{"compound": "SnGeS4", "space_group": "P3m1", "system": "Ga substituting for Sn, 1 in 4", "method": "PBE+D3(BJ)", "lattice constant a [Å]": 3.532, "lattice constant c [Å]": 11.06, "mean distance from the doped site to its 6 nearest neighbours [Å]": 2.468, "change in volume per atom [%]": -4.791}
{"compound": "In4Se3S", "space_group": "P3m1", "method": "PBE+D3(BJ)", "lattice constant a [Å]": 3.994, "lattice constant c [Å]": 16.62}
{"compound": "HgZn₂Sn₃P₆", "space_group": "P-4m2", "method": "DFT-PBE", "lattice constant a [Å]": 4.085, "lattice constant c [Å]": 17.41}
{"compound": "LiAuSn", "space_group": "P63/mmc", "method": "DFT-PBE", "lattice constant a [Å]": 4.743, "lattice constant c [Å]": 6.144, "density [g/cm³]": 8.950, "mean distance to the nearest neighbour [Å]": 2.850, "shortest distance between two atoms [Å]": 2.738, "lab value": "a = 4.671, c = 6.037 Å (X-ray diffraction)"}
{"compound": "CdZn₂O₃", "space_group": "P3m1", "method": "DFT-PBEsol", "lattice constant a [Å]": 3.315, "lattice constant c [Å]": 16.50}
{"compound": "ScInGa2O6", "space_group": "R3", "method": "DFT-PBE", "lattice constant a [Å]": 5.277, "lattice constant c [Å]": 14.11}
{"compound": "ordered Sc₀.₇₅Al₀.₂₅N", "space_group": "I4/mmm", "method": "DFT-PBE", "lattice constant a [Å]": 4.456, "lattice constant c [Å]": 8.773}
{"compound": "AlBN₂", "space_group": "P3m1", "method": "DFT-PBEsol", "lattice constant a [Å]": 2.851, "lattice constant c [Å]": 4.669}
{"compound": "tantalum pentoxide (Ta₂O₅)", "space_group": "Pbam", "method": "DFT-PBE", "lattice constant a [Å]": 5.769, "lattice constant b [Å]": 12.05, "lattice constant c [Å]": 3.613}
{"compound": "Ta₃Nb₃AsP₅", "space_group": "Cm", "method": "DFT-PBEsol", "lattice constant a [Å]": 11.82, "lattice constant b [Å]": 3.339, "lattice constant c [Å]": 9.989, "density [g/cm³]": 9.227, "mean distance to the nearest neighbour [Å]": 2.517, "β of the conventional cell [°]": 106.4}
{"compound": "ordered Cd₀.₂₅Hg₀.₇₅S", "space_group": "P-43m", "method": "DFT-PBE", "lattice constant a [Å]": 5.984, "density [g/cm³]": 6.530, "mean distance to the nearest neighbour [Å]": 2.579, "mean distance from Hg to its 4 nearest neighbours [Å]": 2.599}
{"compound": "Ba₂TiZrO₆", "space_group": "P4/mmm", "method": "DFT-PBEsol", "lattice constant a [Å]": 5.764, "lattice constant c [Å]": 4.112, "density [g/cm³]": 6.196, "mean distance to the nearest neighbour [Å]": 2.180, "mean distance from Ba to its 12 nearest neighbours [Å]": 2.891}
{"compound": "ecandrewsite (zinc metatitanate)", "method": "DFT-r2SCAN", "lattice constant a [Å]": 5.071, "lattice constant c [Å]": 13.87, "lab value": "a = 5.08, c = 13.933 Å (ilmenite)"}
{"compound": "TiTa₂NbO₈", "space_group": "Imm2", "method": "DFT-PBEsol", "lattice constant a [Å]": 6.768, "lattice constant b [Å]": 6.853, "lattice constant c [Å]": 5.889, "density [g/cm³]": 7.669, "mean distance to the nearest neighbour [Å]": 2.000, "shortest distance between two atoms [Å]": 1.981}
{"compound": "HfWO₅", "space_group": "Pmm2", "system": "N replacing O (site 6 of 6), 10% N", "method": "DFT-PBEsol", "lattice constant a [Å]": 3.833, "lattice constant b [Å]": 13.38, "mean distance from the doped site to its 2 nearest neighbours [Å]": 2.018, "change in volume per atom [%]": 2.092}
{"compound": "Heusler VMn₂Al", "system": "Sn replacing Al, 1 in 8", "method": "DFT-PBEsol", "remark": "doubtful", "lattice constant a [Å]": 5.769, "mean distance from the doped site to its 8 nearest neighbours [Å]": 2.563, "change in volume per atom [%]": 1.378}
{"compound": "Ta₂GaC MAX phase", "space_group": "P6₃/mmc", "method": "DFT-PBEsol", "lattice constant a [Å]": 3.096, "lattice constant c [Å]": 13.53, "density [g/cm³]": 13.12, "mean distance to the nearest neighbour [Å]": 2.326, "shortest distance between two atoms [Å]": 2.168, "lab value": "a = 3.1, c = 13.57 Å (MAX phase), density = 13.05 g/cm³ (theoretical density from lattice parameters)"}
{"compound": "Si5C3", "space_group": "P-43m", "system": "Mn substituting for Si (next to 4 Si), 1 in 20", "method": "DFT-r2SCAN", "lattice constant a [Å]": 4.636, "mean distance from the doped site to its 4 nearest neighbours [Å]": 2.228, "change in volume per atom [%]": -0.546}
{"compound": "ordered Ga₀.₅Al₀.₅N", "space_group": "Pmn2₁", "system": "As replacing N (next to 1 Al and 3 Ga), 1 in 16", "method": "DFT-PBEsol", "lattice constant a [Å]": 3.193, "lattice constant b [Å]": 5.539, "lattice constant c [Å]": 5.178, "mean distance from the doped site to its 4 nearest neighbours [Å]": 2.271, "change in volume per atom [%]": 4.931}
{"compound": "Hg2ZnTe3", "space_group": "C2", "system": "under -2% of biaxial strain in the (100) plane (on the ordered crystal's own axes)", "method": "DFT-PBEsol", "lattice constant a [Å]": 7.563, "lattice constant b [Å]": 4.480, "lattice constant c [Å]": 9.839}
{"compound": "VSn₂", "space_group": "Fddd", "method": "DFT-r2SCAN", "lattice constant a [Å]": 5.502, "lattice constant b [Å]": 9.426, "lattice constant c [Å]": 18.62, "lab value": "a = 5.485, b = 9.488, c = 18.667 Å (diffraction, on the paper's own axes)"}
{"compound": "Hg2ZnSe3", "space_group": "C2", "system": "Al substituting for Zn, 11.1% Al", "method": "DFT-r2SCAN", "lattice constant a [Å]": 6.765, "lattice constant b [Å]": 4.590, "lattice constant c [Å]": 9.854, "mean distance from the doped site to its 4 nearest neighbours [Å]": 2.438, "change in volume per atom [%]": -0.824}
{"compound": "ScAl₅N₆", "space_group": "R32", "method": "DFT-PBE", "lattice constant a [Å]": 5.875, "lattice constant c [Å]": 12.74}
{"compound": "ordered Ta₀.₇₅Nb₀.₂₅C", "space_group": "P-6m2", "system": "O replacing C (next to 5 Ta), 1 in 16", "method": "DFT-r2SCAN", "lattice constant a [Å]": 3.700, "lattice constant c [Å]": 8.842, "mean distance from the doped site to its 5 nearest neighbours [Å]": 2.228, "change in volume per atom [%]": -0.051}